RbAgZrF6 [P312] by DFT (LDA) (remark: doubtful: it relaxed to a cell whose proportions differ from the given one's by over 8%) => computed smallest direct gap 3.038 eV
CaBe2As2 [P-3m1] by DFT-r2SCAN => lattice constant a 3.879 Å, lattice constant c 6.799 Å, density 3.898 g/cm³, mean distance to the nearest neighbour 2.452 Å; vs experimental value: a = 3.876 Å (Guinier powder X-ray diffraction)
TiRhCuAl [F-43m] by DFT-r2SCAN => density 7.250 g/cm³, mean distance to the nearest neighbour 2.618 Å, lattice constant a 6.046 Å, mean distance from the Al site to its 8 nearest neighbours 2.618 Å
HfAg2In [F-43m] by DFT (LDA) => density of states within about 0.2 eV of the Fermi level 0.471 states/eV per atom, mean Fermi velocity 5.035 10⁵ m/s
BaTaP2 [R-3m] by DFT-HSE06 => bulk modulus 92 GPa
SmIr2Sn2 [I4/mmm] by MACE-MPA-0 (machine-learned potential) => formation energy -0.4 eV/atom
BaCaBiSbO6 [R3] by DFT-PBEsol => static dielectric constant 24
CaLa2Ru [P4/mmm] by DFT-HSE06 => computed band gap 0.0 eV
Pb5ZnS3Se3 [R3] by MACE-MPA-0 (machine-learned potential) => volume 33 Å³/atom
In3GaN2As2 [Cm] by DFT-PBEsol => formation energy 0.0 eV/atom
gamma-WO3, -3% [100] uniaxial strain, lateral dimensions fixed by DFT-r2SCAN => mean distance to the nearest neighbour 1.790 Å, shortest distance from W to its first shell of neighbours 1.750 Å, longest distance from W to its first shell of neighbours 2.187 Å
MgCd3Se3Te [P3m1] by DFT-r2SCAN => density 5.066 g/cm³, mean distance to the nearest neighbour 2.651 Å, lattice constant a 4.386 Å, lattice constant c 14.28 Å, mean distance from the Cd site to its 4 nearest neighbours 2.709 Å
K2AuBr4 [P4/mmm] by r2SCAN+SOC => volume 34 Å³/atom
MnRuPtAl [F-43m] by DFT-PBEsol => volume 14 Å³/atom
Na2HgSe2 [I4/mmm], -1.6% (001) biaxial strain by PET-OMat-S (machine-learned potential) => energy relative to the unstrained cell 2.339 meV/atom, mean in-plane stress, positive in tension -0.801 GPa
VPdNi2Ge2 [P4mm], at 5 GPa by MS-PBEl => density of states within about 0.2 eV of the Fermi level 0.762 states/eV per atom